Calculated properties

ScGaMgO4 in R3m by SevenNet-l3i5+D3(BJ) (machine-learned potential) => elastic constant C44 69.57 GPa, Poisson's ratio (Voigt–Reuss–Hill average) 0.323, longitudinal acoustic velocity (polycrystalline average) 7.529 km/s, polycrystalline transverse sound velocity 3.851 km/s, elastic Debye temperature θD 571.3 K
Sn2S3Se in Pmc21, +2% uniaxial strain along [010], other dimensions held by r²SCAN+rVV10 => theoretical direct band gap 1.131 eV
titanium(III) nitride by GFN1-xTB (tight binding) => volume per atom 9.2 Å³ per atom [experiment: volume 9.49 Å³/atom (diffraction)]
strontium orthoplumbate in Pbam, orthorhombic, uniaxial strain ε = -0.75% along [100] by PBEsol => maximum distance from Pb to its first-shell neighbors 2.294 Å, average lateral strain 0.234 %
Ge15Si in P3m1, trigonal, biaxial ε∥ = -1.2%, (0001) plane by PBE => volume per atom 23.3 Å³ per atom
NbSnS2 (niobium tin sulfide) in P63/mmc, hexagonal, at p = 6 GPa by r2SCAN => theoretical VBM–CBM gap 0.00 eV
ZnSnO2 (zinc tin oxide) in P4mm, tetragonal by LDA => volume per atom 14.4 Å³ per atom
Al2CS in R3m, rhombohedral, uniaxial strain ε = +0.5% along [1-100] by PBE => frequency of the lowest Γ-point optical mode (negative values denote imaginary frequencies) 146.3 cm⁻¹
Ni in Fm-3m by r2SCAN => elastic Debye temperature θD 520.3 K [experiment: Debye temperature 375 K (fcc, mean value)]
BaCrSb2 (barium chromium antimonide) in I4/mmm, tetragonal, at p = 6 GPa by optB88-vdW => magnetic moment per atom 0.00 Bohr magnetons per atom
NbW3Se6Te2 in Pm, monoclinic by PBE+D3(BJ) => cell length a 5.833 Å, length of lattice vector b 3.372 Å, lattice constant c 12.98 Å, density 8.935 g/cm3, ⟨dNN⟩ 2.573 Å, lattice angle β of the conventional cell 90.75 degrees
CoSb6Te2 in P-62m, hexagonal by r2SCAN => E_f 0.28 eV per atom
AlBN2 in P-6m2, hexagonal, at p = 3 GPa by HSE06 => theoretical direct band gap 3.365 eV
intermetallic MgNi2Sn in Fm-3m, cubic by PBE => volume per atom 14.8 Å³ per atom [experiment: volume 14.17 Å³/atom (diffraction)]
L12 AuCu3 in Pm-3m, cubic by PBE => volume per atom 13.5 Å³ per atom [experiment: volume 13.08 Å³/atom (diffraction)]
Y2PCl3 in P4/mmm, tetragonal, biaxial ε∥ = +1.5%, (100) plane by PBEsol => volume per atom 26.8 Å³ per atom